Simulation summary

[SCAN] monoclinic CuO (remark: in its own antiferromagnetic order): net spin moment = 0.00 Bohr magnetons per atom
[r2SCANh] RTA (RbTiO(AsO4)): atomic volume = 14.8 Å^3/atom [measured: volume = 14.89 Å³/atom (295 K, diffraction)]
[r2SCAN] α-Zn3P2 (space group P42/nmc): atomic volume = 18.3 Å^3/atom [measured: volume = 18.59 Å³/atom (diffraction)]
[BLYP] ScSI (space group Pmmn) (remark: it relaxed far from the starting structure): computed minimum vertical gap between the valence and conduction bands = 1.85 eV
[HSE06] corundum-type Mg4Ta2O9 (space group P-3c1): atomic volume = 10.8 Å^3/atom [measured: volume = 10.82 Å³/atom (diffraction)]
[vdW-DF-cx] Ca2CuO3 (space group Immm) (remark: in its own antiferromagnetic order): net spin moment = 0.00 Bohr magnetons per atom
[revTPSS] Ca3Al2Si3O12 garnet: isotropic shear modulus = 102 GPa, polycrystalline Young's modulus E = 252 GPa, isotropic Poisson's ratio = 0.240, elastic stiffness coefficient c11 = 306 GPa, elastic stiffness coefficient c12 = 88.7 GPa, elastic stiffness coefficient c13 = 88.7 GPa [measured: shear modulus = 106.9 GPa (grossular garnet, 300 K, isotropic average), Poisson's ratio = 0.24 (grossular, isotropic mean value for mineral), C11 = 321.7 GPa (grossular, garnet, single crystal, 298 K, 99 mol% grossular), C12 = 91.2 GPa (grossular, garnet, single crystal, 298 K, 99 mol% grossular)]
[PBEsol] wurtzite-derived Zn2PN3: atomic volume = 10.4 Å^3/atom
[DD-RSH-CAM with spin-orbit coupling] Na2Te (space group Fm-3m), on the r2SCAN+rVV10 structure: computed band-gap energy = 3.67 eV
[rVV10] GaCl3 (space group C2/m): ΔEf = -1.23 eV/atom [measured: formation enthalpy = -525 kJ/mol, or -1.36 eV/atom (298 K, thermochemical tables)]
[HSEsol] α-MoO3 (space group Pnma) (remark: the highest polar mode's): frequency of the q = 0 transverse optical mode = 1111 cm⁻¹
[revPBE+D3] FeB-type MnB (space group Pnma): unit-cell parameter a = 5.372 Å, lattice constant b = 2.953 Å, c = 4.070 Å [measured: a = 5.56, b = 2.977, c = 4.145 Å (diffraction, on the paper's own axes)]
[PBE+D3] CuSiO3·H2O (space group R-3): unit-cell parameter a = 14.648 Å, c = 7.788 Å [measured: a = 14.61, c = 7.8 Å (dioptase (phenacite type), 298 K, X-ray diffraction)]
[DD-RSH-CAM] zincblende BP (space group F-43m), geometry optimized with r2SCAN: computed minimum vertical gap between the valence and conduction bands = 4.39 eV [measured: BP (F-43m): smallest direct gap = 4.25 eV (film, photo- and electroreflectance)]
[r2SCAN0] NaCl-type KI: bulk modulus = 12 GPa [measured: bulk modulus = 11.7 GPa]
[PBE0] NaBa2Cu3S5 (space group C2/m): atomic volume = 21.5 Å^3/atom [measured: volume = 21.12 Å³/atom (150 K, diffraction)]
[HSE06+D3] NaBa4Sb3O12 (space group Im-3m): unit-cell parameter a = 8.198 Å [measured: a = 8.221 Å (cubic)]
[SCAN] BaMn2P2 (space group I4/mmm): computed minimum vertical gap between the valence and conduction bands = 0.56 eV
[optB88-vdW] CeCu2Si2 (space group I4/mmm): unit-cell parameter a = 4.104 Å, c = 9.831 Å [measured: a = 4.1, c = 9.91 Å (X-ray powder diffraction)]
[r2SCAN+D3] 1T-TiSe2: bulk modulus = 38 GPa
[LC-ωPBE] Na6Si3OS8 (space group P21/c), geometry optimized with r2SCAN: computed band-gap energy = 9.76 eV [measured: Na6Si3OS8 (monoclinic): band gap = 3.57 eV]
[optB88-vdW] rocksalt YbTe: isotropic shear modulus = 29.2 GPa, polycrystalline Young's modulus E = 70.9 GPa, isotropic Poisson's ratio = 0.213, elastic stiffness coefficient c11 = 109 GPa, elastic stiffness coefficient c12 = 7.1 GPa, elastic stiffness coefficient c13 = 7.1 GPa
[PBE] YNiAl (space group P-62m): unit-cell parameter a = 6.955 Å, c = 3.929 Å [measured: a = 7.04, c = 3.84 Å (ZrNiAl type)]
[RPBE] Na2Ti2As2O (space group I4/mmm) (remark: in its own antiferromagnetic order): net spin moment = 0.00 Bohr magnetons per atom
[OFR2] hexagonal Na3Sb (space group P63/mmc): computed minimum vertical gap between the valence and conduction bands = 0.79 eV [measured: band gap = 1.1 eV (hexagonal, Na3As type, n-type)]
[vdW-DF3-opt2] CsDyCdSe3 (space group Cmcm): ΔEf = -1.39 eV/atom
[MS2] elpasolite Cs2AgBiBr6: ΔEf = -1.17 eV/atom
[evGW0] Li3N (space group P6/mmm), geometry optimized with r2SCAN: computed minimum vertical gap between the valence and conduction bands = 2.66 eV
[AM05] Pb3Bi(PO4)3 (space group Cc): unit-cell parameter a = 10.481 Å, lattice constant b = 14.799 Å, c = 9.062 Å, unit cell parameter beta = 125.27 degrees
[HSE06+D3] Heusler Pd2TiIn: ΔEf = -0.74 eV/atom
[revPBE] Ba3Dy2P4S16 (space group Pbcn): ΔEf = -1.14 eV/atom
[BLYP] Be (space group P63/mmc): bulk modulus = 121 GPa [measured: bulk modulus = 114 GPa (isotropic)]